[DFT-r2SCAN] La1 Si3 Ta1 in P63/mmc (remark: +2.03 eV on another face): adsorption energy of H less that of S by r2SCAN = 1.41 eV
[DFT-r2SCAN] As2 S1 Y3 in Immm: surface energy of the lowest termination of the easiest face = 0.72 J/m², work function of the lowest termination of the easiest face = 2.94 eV
[r2SCAN+rVV10] Si2BAs in I-42d, (112) surface: surface energy = 1.6 J/m²
[r2SCAN+rVV10] Cs1 Ge1 Se3 in P-1: volume = 34 Å³ per atom [expt.: Cs1 Ge1 Se3 (Pna21): volume = 34.02 Å³/atom (293 K, diffraction)]
[DFT-r2SCAN] B6 Hf2 Ta1 (11-21) surface in P6/mmm: adsorption energy of CO by r2SCAN = -1.50 eV
[DFT-r2SCAN] Ca3 Ga8 Zn3 (011) surface in Immm: surface energy = 0.8 J/m²
[RPBE] N4 Sc3 V1 (201) surface in Cmmm, slab: large: adsorption energy of H by RPBE = 0.07 eV, adsorption energy of N by RPBE = 1.27 eV, adsorption energy of H less that of N by RPBE = -1.202 eV
[HSEsol] Cs7TlPd4I24 in I-42m: density = 5.34 g/cm³, energy above competing phases = 10 meV/atom